First-principles data

With PET-OMAD-S (machine-learned potential), we obtain for Ge2PtS2Te [P3m1] an elastic constant C44 of 30.18 GPa, a VRH Poisson's ratio of 0.383, a polycrystalline longitudinal sound velocity of 3.766 km s⁻¹, a shear sound speed (polycrystalline) of 1.642 km s⁻¹ and a Debye temperature ΘD from the average sound velocity of 205.8 K. With WC, we obtain for Ba5Ca3Cd2 [P1] (remark: doubtful: it includes the strain energy of another functional's geometry) a heat of formation of -0.10 eV per atom. With HSE06 hybrid DFT, we obtain for Zr4RuCu [Cmmm, #65] (+1% biaxial strain in the (100) plane, other dimensions held) (remark: without LO-TO splitting) a highest phonon wavenumber at q = 0 (without LO–TO splitting) of 229 cm⁻¹. With r2SCAN meta-GGA, we obtain for LiIrSSe [R3m, #160] an average electron effective mass of 0.32 m_0. With r2SCAN meta-GGA, we obtain for orthorhombic tin monosulfide [Pnma, #62] a lattice parameter along the a axis of 11.38 angstrom, a unit cell dimension b of 3.958 angstrom, a unit cell dimension c of 4.548 angstrom, a volumetric mass density of 4.887 g/cm^3, a mean NN distance of 2.634 angstrom and a shortest center-to-vertex distance in the S coordination polyhedron of 2.634 angstrom. In the lab, SnS (Pnma) shows a = 4.329 Å (orthorhombic, a, setting, XRD, on the paper's own axes) and a density of 5.08 g/cm³ (orthorhombic). With r2SCAN+D3(BJ), we obtain for Zr2TiSnS6Se2 [Cm, #8] (remark: doubtful: the cell and its end members may not have kept one structure) a mixing energy relative to ZrTiS3Se and ZrSnS3Se in the P3m1 structure of 25.60 meV per atom. Calculations on TiTaAl2 [Cmmm, #65] with GGA-PBEsol yield a VRH Poisson's ratio of 0.286, a polycrystalline longitudinal sound velocity of 5.726 km s⁻¹, a shear sound speed (polycrystalline) of 3.134 km s⁻¹ and a Debye temperature ΘD from the average sound velocity of 412.5 K. Calculations on chalcopyrite cadmium tin arsenide [I-42d, #122] (-1.5% biaxial strain in the (100) plane, other dimensions held) with r2SCAN+rVV10 (remark: doubtful: the gap is so narrow that the bands may be crossed or inverted) yield a calculated minimum direct band gap of 0.070 eV. Experimentally, unstrained CdSnAs2 (I-42d) has a band gap of 0.26 eV. Calculations on ordered PbSe0.5Te0.5 [R-3m, #166] (-3% biaxial strain in the (0001) plane) with CHGNet 0.3.0 (machine-learned potential) (remark: without LO-TO splitting) yield a highest phonon wavenumber at q = 0 (without LO–TO splitting) of 108 cm⁻¹. Calculations on Ca2CdSeO6 [R-3] with DFT-LDA yield an atomic volume of 11.6 A^3/atom. Calculations on CdZn3S3Se [R3m] (+4.5% shear strain between [0001] and [11-20]) with GGA-PBEsol yield a lowest Γ-point phonon frequency excluding acoustic modes (imaginary reported as negative) of 40.40 cm⁻¹. With AM05, we obtain for TiNiIrSn [I-4m2, #119] a maximum local spin moment of 0.408 μB. With HSE06 hybrid DFT, we obtain for Mn2SnSe4 [Cmmm, #65] an atomic volume of 23.4 A^3/atom. Calculations on Sr4SnP [P4/mmm, #123] with PET-MAD-S 1.6 (machine-learned potential) yield an atomic volume of 36.9 A^3/atom. With PET-OMAD-S (machine-learned potential), we obtain for ordered Mg0.25Zn0.25Cd0.5S0.75Se0.25 [Cm, #8] a bulk elastic modulus of 59 GPa. With GGA-PBEsol, we obtain for ordered Sn0.3Si0.7 [I-4m2, #119] (-0.5% biaxial strain in the (001) plane) (remark: without LO-TO splitting) a highest phonon wavenumber at q = 0 (without LO–TO splitting) of 465 cm⁻¹. Calculations on TaPt2S3Se3 [P3m1, #156] (-0.8% uniaxial strain along [1-100]) with r2SCAN+D3(BJ) yield a density of states within about 0.2 eV of the Fermi energy of 0.238 states/eV per atom, an energy difference ΔE with respect to the unstrained lattice of 0.534 meV per atom and a σ_uniaxial (tensile > 0) of -1.051 GPa. With DFT-LDA, we obtain for CaSc2Se4 [I422, #97] (remark: without LO-TO splitting) a highest phonon wavenumber at q = 0 (without LO–TO splitting) of 322 cm⁻¹. With PET-MAD-S 1.6 (machine-learned potential), we obtain for PtPd2Li [P4/mmm] a bulk elastic modulus of 143 GPa. Calculations on tetragonal BaNi2As2 with mBEEF yield a density of states within about 0.2 eV of the Fermi energy of 0.696 states/eV per atom. With r2SCAN-L, we obtain for Cu2GeS2Te [Imm2, #44] (+2% uniaxial strain along [010], other dimensions held) an energy difference ΔE with respect to the unstrained lattice of 2.216 meV per atom and a σ_uniaxial (tensile > 0) of 2.119 GPa. With r2SCAN+rVV10, we obtain for Al2Se5 [C2/m, #12] (-3% uniaxial strain along [010]) an energy difference ΔE with respect to the unstrained lattice of 7.058 meV per atom and a σ_uniaxial (tensile > 0) of -3.021 GPa. Calculations on CsCaH2F [P4/mmm, #123] with SOGGA yield an atomic volume of 18.4 A^3/atom. With r2SCAN meta-GGA, we obtain for SrIr2As2 [I4/mmm, #139] an atomic volume of 20.2 A^3/atom.